At the r²SCAN level, HgCdGeSe₄ [I-4, No. 82] shows a calculated largest E_g near the Fermi energy of 1.127 eV and a calculated energy of the lowest unoccupied state relative to the highest occupied state of 1.127 eV.
According to r²SCAN, Sn₂SrTe₃ [C2/m, No. 12] has a calculated largest E_g near the Fermi energy of 0.962 eV and a calculated energy of the lowest unoccupied state relative to the highest occupied state of 0.962 eV.
At the HSE06 level, a sheet of InGa5Te3Se3 shows a calculated largest E_g near the Fermi energy of 2.391 eV and a calculated energy of the lowest unoccupied state relative to the highest occupied state of 2.391 eV.
According to DD-PBE0, the point defect Hᵢ⁰ in eldfellite (FeNaS₂O₈) (supercell of 36 atoms) (remark: not the ground state) has a calculated largest E_g near the Fermi energy of 2.485 eV, a calculated energy of the lowest unoccupied state relative to the highest occupied state of 0.856 eV, a cell spin magnetic moment of 14 μ_B and a largest single-site spin moment (m_max) of 4.212 μ_B.
At the WC level, the point defect Cd_Bi in tetragonal scheelite VBiO₄ (substituted fraction x = 1/4) shows a calculated largest E_g near the Fermi energy of 2.128 eV and a calculated energy of the lowest unoccupied state relative to the highest occupied state of 0.000 eV.
In the lab, Sb2SeTe2 (alloy, R-3m) shows a band gap of 0.38 eV (4.2 K, infrared transmission). According to M08-SO, Sb₂SeTe₂ [Pnma, No. 62] (remark: doubtful) has a calculated largest E_g near the Fermi energy of 2.732 eV and a calculated energy of the lowest unoccupied state relative to the highest occupied state of 2.732 eV.
At the r²SCAN+D4 level, the point defect Se_Te in Cu₂BeSiTe₄ [I-42m, No. 121] (substituted fraction x = 1/16) shows a calculated largest E_g near the Fermi energy of 0.300 eV and a calculated energy of the lowest unoccupied state relative to the highest occupied state of 0.300 eV.
At the r²SCAN+SOC level, the point defect Pb_K in tetragonal perovskite NbKO₃ (substituted fraction x = 1/8) shows a calculated largest E_g near the Fermi energy of 2.087 eV and a calculated energy of the lowest unoccupied state relative to the highest occupied state of 0.000 eV.